Calculated properties

Formula  Symmetry  Case  Theory  Remark  Computed bandgap energy [eV]  measured
Pb2S5SeZr  P3m1  -  HISS  -  0.74  -
O5Ta2  Pmmn  -0.8% isotropic strain within the (100) plane  DD-r²SCANH  doubtful: the cell's symmetry or starting geometry may have kept it from a lower structure  4.27  unstrained O5Ta2 (phase not stated): band gap = 4.2 eV (300 K)
AlBaGaSe4  Ama2  uniaxial strain ∥ [001]: +3%  DD-RSH-CAM  -  3.93  -
MgNi2Ga  P63/mmc  -  DFT-HSE06  -  0.00  -
Na2InBiI6  R3  -  DFT-HSE06  -  2.25  -
CdK2S4Sn  C2  uniaxial ε_[010] = +1.6%, ε_⊥ = 0  RS-DDH  -  3.58  unstrained CdK2S4Sn (monoclinic): band gap = 2.2 eV
C4Si3Ti  R3m  P = 16 GPa  MN15-L  -  1.54  -
Mg3Se3TeZn  Pm  -  evGW0@r²SCAN  -  3.60  -
Cs2H6Si  Fm-3m  -  B3LYP  -  4.02  -
Ge2Si2TiW  F222  -  r²SCAN+SOC  -  0.00  -
Hf5BN4  I4/m  at 6 GPa  DFT (LDA)  -  0.00  -
AuLuSTe  R-3m  -  rVV10  -  0.00  -
ZrPtNi4  F-43m  at 7.5 GPa  PBEsol+DMFT  -  0.00  -
Al5C3N  P6_3mc  -1.5% isotropic strain within the (10-10) plane  GW (G₀W₀@PBEsol)  -  1.46  unstrained Al5C3N (alloy, P63/mmc): band gap = 2.2 eV
GaInSb2  P-4m2  -  DFT-HSE06  -  0.39  Ga0.5In0.5Sb (alloy, F-43m): band gap = 0.43 eV
WNbSi4  P4/nmm  -  DFT-PBEsol  -  0.00  -
marcasite-type As2Ru  Pnnm  uniaxial strain ∥ [001]: +2%  MS2  -  0.46  unstrained As2Ru (Pnnm): optical gap = 0.8 eV (powder, 295 K, approximate, diffuse reflectance)
MoSnW  I4/mmm  +0.5% isotropic strain within the (001) plane  HSE12s  -  0.00  -
CSiTaV  P-3m1  -  HISS  -  0.00  -
Be2CdHgSe4  I-4  -  DFT-HSE06  -  2.23  -
AlP2Y  P3m1  -  HSE06@PBE  -  2.09  -
Br5Na2Ni  I4mm  -  PBEsol+DMFT  -  0.37  -
AsIn2P  P3m1  +2.4% isotropic strain within the (0001) plane  r²SCAN+D3(BJ)  -  0.40  -
O2Ti(B)  C2/m  -  HISS  -  5.14  band gap = 3.0 eV (TiO2 (B), n-type)